Calculated properties

MACE-MPA-0 (machine-learned potential) predicts that HfTaSi2C4 (P3m1) has a volume per atom of 13 Å3/atom. r²SCAN gives NaBa2AgBr6 (R3, rhombohedral) a volume per atom of 35 Å3/atom. HSE06+D3(BJ) predicts that Al2HfN2 (C2/m, monoclinic) has a volume per atom of 11 Å3/atom. DFT-LDA gives MgSnPAs (I2_12_12_1, orthorhombic) a volume per atom of 25 Å3/atom. r²SCAN predicts that OsRu3Se8 (R-3, rhombohedral) has a volume per atom of 18 Å3/atom. r²SCAN gives LiHfPtGa (F-43m, cubic) a volume per atom of 15 Å3/atom. HSE06+D3(BJ) gives TaMo3Se7Te (P3m1) (at 1.5 GPa) a volume per atom of 19 Å3/atom. HSE predicts that MgGeSbAsO8 (Cm, monoclinic) has a volume per atom of 12 Å3/atom. r²SCAN predicts that CoPt2Pd (P4/mmm, tetragonal) has a volume per atom of 14 Å3/atom. HSE12s+SOC gives ZrSi3CGe3 (R3m, rhombohedral) a volume per atom of 20 Å3/atom. GGA-PBEsol gives MgCd3S3Se (P3m1) (at 3 GPa) a volume per atom of 24 Å3/atom. AM05 predicts that dilithium peroxide (LiO) (P-62m, hexagonal) (external pressure of 6 GPa) has a volume per atom of 8 Å3/atom. Experimentally, LiO (P63/mmc) at ambient pressure has a volume of 8.47 Å³/atom (diffraction). r²SCAN predicts that IrAl5 (Pmmm) (+0.8% biaxial strain in the (010) plane) has a volume per atom of 15 Å3/atom. r²SCAN predicts that Au6TeSe6 (R-3m, rhombohedral) has a volume per atom of 24 Å3/atom. r²SCAN predicts that NbAuPd (Cmme, orthorhombic) has a volume per atom of 17 Å3/atom. TPSS gives Na2ZrAs2 (P-3m1, trigonal) a volume per atom of 23 Å3/atom. SevenNet-0 (machine-learned potential) gives Hg2SnSiAs4 (I-42m) a volume per atom of 28 Å3/atom. GGA-PBEsol gives L12 AlCu3 (external pressure of 3 GPa) a volume per atom of 12 Å3/atom. GGA-PBEsol predicts that WRhCu4 (F-43m, cubic) has a volume per atom of 12 Å3/atom. vdW-DF-C09 gives SnHfTa2S8 (P2/m) a volume per atom of 20 Å3/atom. HSE gives HfZr2ScGa4Sb4 (Imm2) a volume per atom of 22 Å3/atom. r²SCAN predicts that ZrIrGe (P-6m2, hexagonal) has a volume per atom of 17 Å3/atom. PET-MAD-S 1.6 (machine-learned potential) gives SnSi3 (P2/m, monoclinic) a volume per atom of 23 Å3/atom. BEEF-vdW predicts that HgZnS2 (Cm) has a volume per atom of 24 Å3/atom. HSE gives Na2CuAs (Cmcm, orthorhombic) a volume per atom of 21 Å3/atom. GGA-PBEsol gives β-Ge3N4 (P63/m) a volume per atom of 12 Å3/atom. GGA-PBEsol gives La2Ag6AlGa3 (P-6m2, hexagonal) a volume per atom of 20 Å3/atom. WC gives BaPdSi3 (I4mm, tetragonal) a volume per atom of 20 Å3/atom. mBEEF predicts that Ni2AuSn2 (P3m1) (at 12 GPa) has a volume per atom of 15 Å3/atom. MS2 predicts that WMoAl2 (Cmmm, orthorhombic) has a volume per atom of 15 Å3/atom. mBEEF predicts that Hf2Zr2Al3 (P6/mmm, hexagonal) has a volume per atom of 19 Å3/atom. SevenNet-l3i5 (machine-learned potential) predicts that AgBTeSe (I2_12_12_1, orthorhombic) has a volume per atom of 22 Å3/atom.